Benchmark for Cs4SnO4 (P21/c)

Volume. Calculations give 25.2 Å³/atom with r2SCAN+rVV10 and 26.14 Å³/atom with r2SCAN. Experiment gives 25.88 Å³/atom (diffraction).